Q: What does SG4 give for RbTe [Pbam]?
A: The calculated E<sub>g</sub>^dir is 0.973 eV.

Q: What does DD-r²SCANH give for Ca<sub>2</sub>VAsO<sub>7</sub> [Cm] (-0.5% axial strain in the [100] direction)?
A: The calculated E<sub>g</sub>^dir is 7.084 eV.

Task: estimate the ωB97X result for CaAl<sub>2</sub>Te<sub>4</sub> [P4/nbm] (+0.5% equibiaxial strain in (001)).
Answer: calculated E<sub>g</sub>^dir 6.188 eV

Task: estimate the LC-ωPBE result for periclase (MgO) (+1.5% axial strain in the [111] direction).
Answer: calculated E<sub>g</sub>^dir 12.14 eV, E<sub>strained</sub> − E<sub>unstrained</sub> 2.249 meV/atom and uniaxial normal stress (compression negative) 5.466 GPa
When unstrained MgO (Fm-3m) is measured, the band gap is 7.6 eV.

Task: estimate the PBEsol+D3(BJ) result for delafossite AgAlO<sub>2</sub> [R-3m].
Answer: calculated E<sub>g</sub>^dir 2.752 eV

Q: What does DFT-HSE06 give for K2InBiCl6 [R3] (+1.12% shear strain between [11-20] and [0001])?
A: The calculated E<sub>g</sub>^dir is 3.093 eV.

Q: What does evGW0@PBEsol give for Li<sub>2</sub>ClI [I-42d]?
A: The calculated E<sub>g</sub>^dir is 6.819 eV.

Q: What does evGW0@r²SCAN give for AgLi<sub>2</sub>LaP<sub>2</sub> [P-3m1]?
A: The calculated E<sub>g</sub>^dir is 0.703 eV.

Task: estimate the DFT-PBEsol result for Sc<sub>4</sub>InGaN<sub>6</sub> [C2/m].
Answer: calculated E<sub>g</sub>^dir 1.519 eV

Q: What does LDA (VWN) give for CsK2Br3 [Immm] (at 6 GPa)?
A: The calculated E<sub>g</sub>^dir is 4.346 eV.

Task: estimate the DD-r²SCANH result for MgCd<sub>2</sub>S<sub>3</sub> [Immm] (+1.5% shear deformation between [010] and [001]).
Answer: calculated E<sub>g</sub>^dir 1.965 eV

Task: estimate the DFT-HSE06 result for Tl2SnCd2Te4 [C2/m] (on the lattice of Tl2SnZn2Te4).
Answer: calculated E<sub>g</sub>^dir 1.405 eV

Q: What does DFT-r2SCAN give for Cs2MgCl4 [I4/mmm] (on the lattice of Cs2CdCl4)?
A: The calculated E<sub>g</sub>^dir is 5.523 eV.

Q: What does revPBE0 give for zinc-blende ZnSe (ε<sub>biax</sub> = +2% in the (110) plane, all other strains zero)?
A: The calculated E<sub>g</sub>^dir is 2.920 eV.
Experimentally, ZnSe (F-43m) has a band gap of 2.7 eV (p-type).

Q: What does DFT-r2SCAN give for LiAsSe<sub>2</sub> [R3m]?
A: The calculated E<sub>g</sub>^dir is 1.421 eV.
In the lab, LiAsSe2 (Cc) shows an optical gap of 1.06 eV (at an unstated temperature).

Task: estimate the SCAN+rVV10 result for Mg3N2 [P63/mmc] (+3% biaxial strain in the (0001) plane, other dimensions held).
Answer: calculated E<sub>g</sub>^dir 1.696 eV
Experimentally, unstrained Mg3N2 (Ia-3) has a band gap of 2.8 eV.

Task: estimate the HSE06+D3 result for SrOBr [C2/m] (fixed CaOBr cell).
Answer: calculated E<sub>g</sub>^dir 5.048 eV

Task: estimate the BEEF-vdW result for ordered In0.25Ga0.25Al0.5P0.75As0.25 [Cm].
Answer: calculated E<sub>g</sub>^dir 1.577 eV

Task: estimate the rSCAN result for Rb<sub>2</sub>AgAlI<sub>6</sub> [Fm-3m].
Answer: calculated E<sub>g</sub>^dir 0.341 eV

Q: What does DFT (LDA) give for Al<sub>4</sub>P<sub>2</sub>AsSb [Amm2]?
A: The calculated E<sub>g</sub>^dir is 0.582 eV.

Q: What does DFT-HSE06 give for RbTaF<sub>6</sub> [Fm-3m] (+1% axial strain in the [001] direction)?
A: The calculated E<sub>g</sub>^dir is 8.797 eV.

Q: What does HISS+SOC give for fluorite-type SrCl2 [Fm-3m] (-2.4% uniaxial strain along [110], other dimensions held)?
A: The calculated E<sub>g</sub>^dir is 7.403 eV.
Experiment gives unstrained SrCl2 (Fm-3m) a band gap of 7.5 eV (Cl K and L2).

Q: What does DFT-HSE06 give for ScHfTaO6 [P42nm] (+1.5% uniaxial strain along [100])?
A: The calculated E<sub>g</sub>^dir is 5.153 eV.

Task: estimate the DFT (LDA) result for OsSi<sub>4</sub>P<sub>4</sub> [P1] (uniaxial [010] strain of +3%, laterally clamped).
Answer: calculated E<sub>g</sub>^dir 1.710 eV

Q: What does DD-r²SCANH give for MgCdZn<sub>2</sub>TeSe<sub>3</sub> [Cm] (+2.25% shear deformation between [010] and [001])?
A: The calculated E<sub>g</sub>^dir is 2.615 eV.

Q: What does r²SCANh give for Rb<sub>2</sub>NaAuO [P4/mmm] (fixed K<sub>2</sub>NaAuO cell)?
A: The calculated E<sub>g</sub>^dir is 1.387 eV.

Q: What does HLE16 give for Sr4SiGeO8 [F222] (+2.25% shear strain between [100] and [001])?
A: The calculated E<sub>g</sub>^dir is 5.555 eV.

Q: What does DFT-PBEsol give for MgSrZn<sub>2</sub>O<sub>4</sub> [I-42m]?
A: The calculated E<sub>g</sub>^dir is 1.742 eV.

Q: What does r²SCAN+D4 give for La2SeF2Cl2 [R-3m] (+1.2% uniaxial strain along [1-100])?
A: The calculated E<sub>g</sub>^dir is 3.065 eV.

Task: estimate the PBE0-1/3 result for Pb5S4Se [C2/m].
Answer: calculated E<sub>g</sub>^dir 1.626 eV

Q: What does N12 give for BiPS2I2 [Pm] (on the lattice of BiPSe2I2)?
A: The calculated E<sub>g</sub>^dir is 0.986 eV.

Task: estimate the HISS result for thallium tin triiodide [R-3].
Answer: calculated E<sub>g</sub>^dir 3.269 eV